Calculated properties

In experiments on TaSi2 (P6222), the work function is 4.71 eV (298 K). DFT (LDA) gives C40 tantalum disilicide(0001) surface [P6_222] (thickness t = 13.2 Å) a work function of 4.3 eV.

Stillinger-Weber (force field) gives Cd5S3SeTe [R3m] (remark: without LO-TO splitting) a highest zone-center phonon frequency of 367 cm-1.

DFT (PBE) predicts that a neutral N vacancy in Cu2NF [P-4m2] (32-atom cell, from the pure elements) has a formation energy of -1.6 eV.

DFT (PBE) gives a 2D sheet of Br4CoCr3S4 (remark: doubtful: the gap is so narrow that the bands may be crossed or inverted) a calculated band gap of 0.1 eV.

PET-OMat-S (machine-learned potential) predicts that the (110) surface of zinc-blende AlP [F-43m] (15.5 Å film) has a surface energy of 0.9 J/m2.

DFT (PBEsol) gives HfN4Ti3 [Pm-3m] a density of states within about 0.4 eV of the Fermi level of 0.409 states/eV per atom.

PBE0@PBE predicts that the (010) surface of GaAl3As3Sb [Cm] (6.1 Å film) (remark: doubtful: the step to a band edge, which was taken from another method's bands, may not hold here) has an ionization energy of 5.8 eV.

DFT (r2SCAN) gives GeN8Si4Sn [Pm] (remark: doubtful: it includes the strain energy of another functional's geometry) a formation energy of -0.8 eV/atom.

DFT (LDA) gives a neutral native B interstitial in BGa2P3 [Cc] (supercell size: 36 atoms, reference: pure elements) (remark: doubtful) a formation energy of 3.2 eV.

MACE-MPA-0 (machine-learned potential) gives Si6TaVW(110) surface [I4mm] (thickness t = 9.0 Å) a surface energy of 1.7 J/m2.

PBE+D4 predicts that a neutral Cd antisite on the Te site in zinc-blende cadmium(II) telluride [F-43m] (32 atoms per supercell) (remark: doubtful: the moment doesn't fit the electron count, so bands are partly filled on this k-mesh) has a net spin moment of the cell of 1.875 μB and a largest spin moment on one atom of 0.127 μB.

SevenNet-0 (machine-learned potential) predicts that Ca2Ir3O8 [R-3m] has a formation energy of -1.5 eV/atom.

PET-OMat-S (machine-learned potential) gives a neutral missing Hf atom (site 2 of 2) in C4Hf3Ti [C2/m] (supercell size: 32 atoms, reference: pure elements) a formation energy of 8.8 eV.

DFT (PBE) predicts that substitutional Zr on the Hf site in m-hafnium(IV) oxide (on 1 of 8 sublattice sites) has a lattice constant a of 5.165 Å, a lattice constant b of 5.215 Å, a lattice constant c of 5.356 Å, a mean distance from the doped site to its 7 nearest neighbours of 2.172 Å and a change in volume per atom of 0.201 %.

MACE-MPA-0 (machine-learned potential) gives IrO4Pt [P-42_1m] a lowest optical phonon at the zone centre (negative if imaginary) of 72.35 cm⁻¹.

DFT (LDA) gives In2GaAl2As5 [R3m] (remark: doubtful: it includes the strain energy of another functional's geometry) a formation energy of -0.3 eV/atom.

Experimentally, FeTi (Pm-3m) has a volume of 13.18 Å³/atom (diffraction). DFT (PBEsol) predicts that FeTi [R-3m] has a volume of 12 Å³/atom.

PET-MAD-S 1.6+D3(BJ) (machine-learned potential) predicts that the (11-20) surface of InAlSb2 [R3m] (9.1 Å film) has a surface energy of 0.6 J/m2.

DFT (PBE) gives Cu2Sb-type manganese aluminum germanide(100) surface (thickness t = 9.6 Å) a work function of 4.5 eV.

r2SCAN+rVV10 gives a 2D sheet of GeSeSnTe [Pm] (1 ML) (remark: doubtful) an electron affinity of 3.2 eV.

MACE-MPA-0 (machine-learned potential) gives GeNa2S3 [Cmc2_1] an elastic Debye temperature of 250.4 K.

PBEsol+D3(BJ) gives As2Ga6PSb3 [P31m] (remark: doubtful: it includes the strain energy of another functional's geometry) an energy of mixing from Ga2AsSb and Ga2PSb in the P3m1 structure of -1.727 meV/atom.

DFT (PBE) gives Hf3Zr2 [C2/m] a volume of 23 Å³/atom.

DFT (PBE) gives GeSb2Se2SnTe3 [Cm] a calculated gap between filled and empty levels of 0.000 eV.